Calculated properties

According to r2SCAN+rVV10, ordered Ga2Te1.75Se1.25 (P1) has a calculated density of 5.43 g/cm3, a formation energy ΔEcp relative to the most competing phases of 22 meV/atom and an E_coh of 3.26 eV/atom.

At the r2SCAN+D3 level, SeO2 (P42/mbc) shows a chain binding energy of 341 meV/Å and an interchain binding energy without dispersion correction of 268 meV/Å.

According to DFT-r2SCAN, Co3MnY2 (R-3m) has an atomic volume of 16.3 Å³ per atom.

At the DFT-r2SCAN level, SnIn3O6 (Ia-3) shows a lowest principal plasma energy of 3.10 eV, an ωp,mid/ωp,max (principal values) of 1, a total solar absorptance of a smooth, flat surface of 58 %, a visible light transmittance of a film 10 nm thick of 96 %, a localised surface plasmon Q factor (−ε1/ε2) for 633 nm light of 0.00 and a reflectance at 633 nm of 2 %.

According to r2SCAN+rVV10, h-GaTe has an atomic volume of 30.4 Å³ per atom. Experimentally, GaTe (C2/m) has a volume of 29.94 Å³/atom (diffraction).

At the DFT-r2SCAN level, a (130) slab of Tc2ScSiC (Cmcm) shows an electron work function of 4.06 eV.

At the r2SCAN+rVV10 level, InZn2PS2 (P3m1) shows a magnetic moment of 0.00 μ_B/atom.

According to r2SCAN+rVV10, the (101) surface of β-NaVO3 (Pnma) (remark: perhaps lowered by a distortion) has a γ_surf of 0.54 J m-2.